α-cristobalite GeO2, +3.6% shear deformation between [100] and [001]
functional: HSE
conduction-band effective mass: 0.45 m₀

TiSiC2 (P63mc), cell parameters taken from HfSiC2
functional: LDA
conduction-band effective mass: 0.77 m₀

Sr2OTe (P4/nmm)
functional: SCAN
conduction-band effective mass: 0.36 m₀

potassium mercury titanium selenide K2HgTiSe4 (I-42m)
functional: HSE12
conduction-band effective mass: 3.74 m₀

magnesium hafnium lead oxide MgHfPb2O6 (F-43m)
functional: AM05
conduction-band effective mass: 0.38 m₀

BaHfSb2O8 (C2/m), (001) in-plane biaxial strain of +1.5%
functional: GGA-PBEsol
conduction-band effective mass: 0.45 m₀

HP-clinoenstatite MgSiO3, +2% biaxial strain in (100), no Poisson relaxation
functional: GGA-PBEsol
conduction-band effective mass: 0.40 m₀

MgZn4Se2Te3 (R3m), +1% uniaxial deformation along [11-20]
functional: r²SCAN
conduction-band effective mass: 0.14 m₀

C14H8Se2 (P21/c), (100) in-plane biaxial strain of +1%
functional: HSE06+D3(BJ)
conduction-band effective mass: 2.02 m₀

TlInCdGeS4 (I222)
functional: r²SCAN
conduction-band effective mass: 0.41 m₀

TiSi2O6 (C2), +2.4% uniaxial deformation along [010]
functional: rSCAN
remark: doubtful
conduction-band effective mass: 5.71 m₀

Li6PO5I (F-43m), (001) in-plane biaxial strain of +3%
functional: LDA
conduction-band effective mass: 0.52 m₀

lithium actinium iron hydride LiAcFeH6 (P3m1)
functional: r²SCAN
conduction-band effective mass: 0.97 m₀

2H-SrNiO3, (11-20) in-plane biaxial strain of +1.6%
functional: AM05
remark: doubtful
conduction-band effective mass: 1.28 m₀

indium sulfide InS (Pnnm), +1.5% strain along the [001] axis, no transverse cell relaxation
functional: TASK
remark: doubtful: a control may not isolate what it is meant to, or may not be quite as described
conduction-band effective mass: 0.78 m₀
experimental value: unstrained InS (orthorhombic, Pnnm): electron mass = 0.4 m_e

rubidium lithium gold hydride Rb2LiAuH6 (I4/mmm), -1% uniaxial deformation along [100]
functional: HSE
remark: doubtful: two programs disagree under PBEsol
conduction-band effective mass: 0.89 m₀

C10H4Cl5NO2S (P-1), -3% uniaxial deformation along [001]
functional: r2SCAN+rVV10
remark: doubtful
conduction-band effective mass: 3.94 m₀

10H-ZnS (P63mc), +1.5% shear deformation between [11-20] and [1-100]
functional: GGA-PBEsol
conduction-band effective mass: 0.17 m₀
experimental value: unstrained ZnS (F-43m): electron mass = 0.2 m_e (infrared cyclotron resonance in pulsed fields)

C7H5IO2 (P21)
functional: vdW-DF
conduction-band effective mass: 4.41 m₀

C8H7BrO2 (P-1), at 2 GPa
functional: rVV10
remark: doubtful: the cell isn't fully relaxed
conduction-band effective mass: 5.72 m₀

cesium cadmium cobalt hydride CsCdCoH6 (P312), at 3 gigapascals
functional: GGA-PBEsol
conduction-band effective mass: 0.90 m₀

barium rhenium fluoride BaReF6 (R-3)
functional: vdW-DF
remark: doubtful
conduction-band effective mass: 3.67 m₀

Fr2TeCl6 (Fm-3m), (110) in-plane biaxial strain of +2.4%
functional: GGA-PBEsol
remark: doubtful
conduction-band effective mass: 0.69 m₀

C14H18Ag2Cl4N2 (C2/m), (001) in-plane biaxial strain of +3%
functional: HISS
remark: doubtful
conduction-band effective mass: 1.29 m₀

aluminum hafnium niobium oxide AlHf2NbO8 (I-4m2)
functional: GGA-PBEsol
conduction-band effective mass: 1.20 m₀

In4Al2P5As (P3m1), +1.6% biaxial strain in (0001), no Poisson relaxation
functional: HSE
conduction-band effective mass: 0.11 m₀

lutetium scandium niobium oxide Lu2ScNbO7 (Cm), cell parameters taken from Lu2AlNbO7
functional: SCAN
remark: doubtful
conduction-band effective mass: 2.79 m₀

Ga2Al2As3Sb (P3m1)
functional: MVS
conduction-band effective mass: 0.16 m₀

scheelite-type YVO4
functional: OFR2
remark: doubtful
conduction-band effective mass: 3.05 m₀

tungsten oxide WO3 (P-421m), -1.6% uniaxial deformation along [001]
functional: HSE
remark: doubtful
conduction-band effective mass: 0.41 m₀
experimental value: unstrained WO3 (P21/c): electron mass = 0.9 m_e (298 K, approximate value)

magnesium gallium fluoride MgGaF5 (C2/c), -3.6% biaxial strain in (100), no Poisson relaxation
functional: HSE
conduction-band effective mass: 0.56 m₀

Sn6H18F2N2Pd (C2/m)
functional: rVV10
conduction-band effective mass: 0.79 m₀